DFT results

- Co₂Sr₃O₅Br₂ in Cmce: HSE06+D3 computed Eg (direct) 3.08 eV, volumetric mass density 5.39 g/cm3, formation energy with respect to competing phases 4 meV atom⁻¹
- YCrNbO6 in Pna21: r²SCAN+U computed Eg (direct) 0.86 eV
- MoSr₂OS₃ in P1̄: r2SCAN (remark: the magnetic order is undecided) site magnetic moment (max.) 0.37 Bohr magnetons, spontaneous magnetization 0.02 T, magnitude of the spin polarization at the Fermi level 59 %, ferromagnetic stabilization energy relative to the lowest competing magnetic order 0.0 meV per magnetic atom
- Bi₃SbTe₆ in P2₁/m: r²SCAN+rVV10 heat of formation -0.19 eV per atom
- Pb2TiSi2O8 in P4bm: r2SCAN heat of formation -2.56 eV per atom
- wurtzite HgSe in P63mc: r²SCAN+rVV10 bulk modulus B0 53 GPa; vs measured: HgSe (F-43m): bulk modulus = 50 GPa
- NaScTe2 in R-3m: r²SCAN+rVV10 volume per atom 28.5 Å³ per atom
- tetragonal cesium azide: the RPA on formation and cohesion (on r²SCAN's orbitals) random-phase-approximation (RPA) formation energy -0.03 eV per atom; vs measured: formation enthalpy = -9.92 kJ/mol
- Be₈Co₂MgSi in P4̄m2: r2SCAN heat of formation -0.18 eV per atom
- Y₂Si₃ in Pnma: r2SCAN heat of formation -0.72 eV per atom
- Ni(NH₂SO₃)₂·4H₂O in P1̄: r²SCAN+rVV10 computed bandgap energy 3.56 eV
- Ta₂Al₂ScAuBa₆O₁₈ in Immm: r2SCAN net magnetization 0.00 μB per atom
- VTi₃Ca₄N₈ in P4mm: r2SCAN volumetric mass density 3.66 g/cm3, formation energy with respect to competing phases 38 meV atom⁻¹, cohesive energy 5.64 eV per atom
- TcVO₄ in I4₁md: r²SCAN+U energy gain of the most stable altermagnetic configuration over the lowest non-altermagnetic one -2.0 meV per magnetic atom
- Ti₄Li₄Na₂Te₉ in P3m1: r2SCAN volumetric mass density 4.90 g/cm3, formation energy with respect to competing phases 52 meV atom⁻¹, cohesive energy 3.47 eV per atom, total DOS at the Fermi energy 0.32 per eV per atom
- NbRuLiNaO₆ in Pc: r2SCAN heat of formation -2.06 eV per atom
- Sr5ZnP4 in Pnma, no spin: r2SCAN volumetric mass density 3.84 g/cm3, cohesive energy 3.62 eV per atom
- ThSr₂S₄ in I4̄2d: r²SCAN+rVV10 volume per atom 23.8 Å³ per atom
- Bi2Po2Te in R-3m, temperature: 300, doping: 20: r²SCAN with spin-orbit coupling conductivity effective mass at an electron concentration of 10²⁰ cm⁻³ and 300 K 0.19 m_e, maximum n-type power factor at room temperature (τ = 10 fs) 13.1 μW/(cm K²), peak thermoelectric power factor (PF) for electrons along the most favorable axis at room temperature with a constant relaxation time of 10 fs 17.3 μW/(cm K²), inertial (conductivity) effective mass at room temperature with 10²⁰ holes/cm³ 0.12 m_e, p-type power factor maximised over carrier concentration at room temperature for a 10 fs scattering time 33.6 μW/(cm K²), p-type PF_max (best axis, 300 K, τ = 10 fs) 37.4 μW/(cm K²)
- V₂GaO₄ in I4̄m2: HSE06 net magnetization 0.00 μB per atom
- monoclinic vanadium dioxide in P2₁/c: r²SCAN+DMFT at 600 K, paramagnetic largest PM-state long-lived site magnetic moment along one axis calculated with DMFT 1.00 Bohr magnetons
- HfCo₂ZnO₆ in C2: r²SCAN+U computed Eg (direct) 2.09 eV
- B6O in R-3m: derived from r²SCAN and from diffusion Monte Carlo on cohesion (with LDA's fixed nodes) volumetric cohesive energy E_coh/V calculated with diffusion QMC 0.867 eV/Å³
- SrI₂Br₄ in I4/mcm: r²SCAN+rVV10 volume per atom 36.2 Å³ per atom